Simulation summary

With PBEsol+DMFT, we obtain for CoNiRu (Pmm2, orthorhombic) a largest lasting moment of a d shell in the paramagnet of 0.853 μB, a largest instantaneous moment of a d shell of 1.651 μB and a mass enhancement of the quasiparticles of 1.969.
Calculations on the (110) surface of AgIn8 (I4/mmm) (13.9 Å film) with HSE03 yield a density of states within about 0.2 eV of the Fermi level of 0.388 states/eV per atom.
Calculations on a (110)-oriented slab of Ba$_4$Mg$_5$Y (around 12 Å in thickness, indices relative to the ordered structure's axes, outermost Ba exchanged for La) with PBEsol yield a work function of 3.35 eV.
Calculations on SrAgGa6 (P4/mmm) with LDA (remark: doubtful: it includes the strain energy of another functional's geometry) yield a formation energy of -0.30 eV/atom.
Calculations on neutral Vac$_{\mathrm{As}}$ in AsCd$_3$I$_3$ (Pm, monoclinic) (28-atom cell, μ$_i$ = μ$_i$(pure element)) with r2SCAN yield a formation energy of 2.44 eV.
With HSE06, we obtain for Ba$_3$NaO$_9$Ta$_2$ (P-3m1, trigonal) a density of states within about 0.4 eV of the Fermi level of 0.506 states/eV per atom.
Calculations on YLu2AlN (P4/mmm) with TPSS yield a density of states within about 0.4 eV of the Fermi level of 0.407 states/eV per atom.
With r2SCAN, we obtain for In$_{\mathrm{Ga}}$ (site 3 of 3) in Ga$_4$IrLa$_2$Pt$_3$ (C222, orthorhombic) (site fraction 1/12) a substitution energy of 0.94 eV.
Calculations on Mo substituting for Ti (site 1 of 2) in HfTi5Nb2N8 (I4/mmm) (1 in 10) with PET-OMat-S (machine-learned potential) yield a substitution energy of 2.94 eV.
Calculations on the (001) surface of NbCo (Pnma) (7.5 Å film) with HSE06 (remark: doubtful: it includes the strain energy of another functional's geometry) yield a surface energy of 2.59 J/m2.
Calculations on neutral Vac$_{\mathrm{La}}$ in BLaMn$_2$Si$_2$ (P4/mmm, tetragonal) (24-atom cell, μ$_i$ = μ$_i$(pure element)) with PBEsol yield a formation energy of 4.20 eV.
In experiments on undoped CdGeP2 (I-42d), the band gap is 1.8 eV. Calculations on Te$_{\mathrm{P}}$ in chalcopyrite cadmium germanium phosphide (I-42d, tetragonal) (site fraction 1/16) with PBEsol+D3 yield a calculated widest gap near the Fermi level of 0.674 eV and a calculated gap between filled and empty levels of 0.000 eV.
With HSE06, we obtain for Ag$_{\mathrm{Hg}}$ (site 3 of 3) in ordered Cd$_{0.2}$Hg$_{0.6}$Zn$_{0.2}$S (Cm, monoclinic) (site fraction 1/9) a substitution energy of 1.19 eV.
Calculations on neutral Vac$_{\mathrm{As}}$ in As$_2$BaHf (R-3m, rhombohedral) (simulation box of 28 atoms) with OFR2 yield a density of states within about 0.4 eV of the Fermi level of 0.343 states/eV per atom.
With PBEsol, we obtain for Gd$_{\mathrm{Nb}}$ (12-fold site) in Nb$_5$Se$_4$ (I4/m, tetragonal) (site fraction 1/15) a substitution energy of 0.74 eV.
Calculations on BaCs$_2$I$_4$(010) surface (C2/m, monoclinic) (thickness t = 7.6 Å) with HISS yield an electron affinity of 1.92 eV.
With HSE06, we obtain for Bi$_{\mathrm{Zn}}$ (site 1 of 5) in MgSeTe$_5$Zn$_5$ (P1, triclinic) (site fraction 1/10) a calculated widest gap near the Fermi level of 1.190 eV and a calculated gap between filled and empty levels of 0.000 eV.
Calculations on LaPdSn (Pnma, orthorhombic) with HSE06 yield a formation energy of -1.08 eV/atom.
Calculations on C substituting for P (site 1 of 2) in Al5P2As2Sb (R3m) (1 in 8) with HSE06 (remark: doubtful) yield a calculated widest gap near the Fermi level of 0.661 eV, a net spin moment of the cell of 0.000 μB and a largest spin moment on one atom of 0.000 μB.
With r2SCAN+rVV10, we obtain for Ga$_{\mathrm{Al}}$ (next to 6 Al, 4 Ni and 4 Ru) in Al$_3$NiRhRu (P4mm, tetragonal) (site fraction 1/12) a density of states within about 0.4 eV of the Fermi level of 0.297 states/eV per atom.
Calculations on c-silicon(311) surface (16.4-Å-thick slab passivated with hydrogen) with LDA yield an electron affinity of 4.07 eV.
With HSE06, we obtain for Hg$_{\mathrm{Zn}}$ in KPZn (P-6m2, hexagonal) (7.14% Hg doping) a calculated widest gap near the Fermi level of 1.399 eV and a calculated gap between filled and empty levels of 1.399 eV.
With r2SCAN+rVV10, we obtain for a freestanding sheet of Se$_{10}$SnZr$_4$ (C2/m, monoclinic) (2L) an ionization energy of 6.07 eV.
Calculations on neutral Vac$_{\mathrm{Mo}}$ (site 1 of 2) in Mo$_5$NbPt$_2$ (P-4m2, tetragonal) (simulation box of 32 atoms) with r2SCAN yield a mean outward shift of the defect site's first shell of neighbours of -0.043 Å and a largest shift of a host atom of 0.126 Å.
Calculations on Se$_{\mathrm{Te}}$ (next to 2 Cd and 2 Hg) in ordered Cd$_{0.8}$Hg$_{0.2}$S$_{0.6}$Te$_{0.4}$ (Cm, monoclinic) (site fraction 1/6) with HSE06 (remark: doubtful: it includes the strain energy of another functional's geometry) yield a substitution energy of -0.29 eV.
With HSE06, we obtain for CCsNSe(010) surface (Pnma, orthorhombic) (thickness t = 12.7 Å) a calculated smallest direct gap of 4.736 eV.
With AK13, we obtain for Sn$_{\mathrm{P}}$ in Ag$_3$PSe$_4$ (Pmn2$_1$, orthorhombic) (site fraction 1/4) a calculated widest gap near the Fermi level of 1.364 eV and a calculated gap between filled and empty levels of 0.000 eV.
With BLYP+D3, we obtain for ordered In$_{0.6}$Al$_{0.4}$Sb$_{0.2}$As$_{0.8}$ (Cm, monoclinic) (remark: doubtful: it includes the strain energy of another functional's geometry) a formation energy of -0.46 eV/atom.
Calculations on MgCN$_2$ (magnesium cyanamide) (R-3m, rhombohedral) with LDA yield a volume of 10.4 Å³/atom.
Calculations on a freestanding sheet of ordered In$_{0.75}$Ga$_{0.25}$Se$_{0.75}$S$_{0.25}$ (Pm, monoclinic) (1 layer thick) with r2SCAN+D4 yield a formation energy of -0.64 eV/atom.
Calculations on Ru$_4$ScSn$_6$(001) surface (I-42m, tetragonal) (thickness t = 14.6 Å) with PBEsol yield a surface energy of 1.62 J/m2.
With PBEsol+DMFT, we obtain for the (100) surface of Mn2AlSi (I4/mmm) (5.6 Å film) a calculated band gap of 0.00 eV.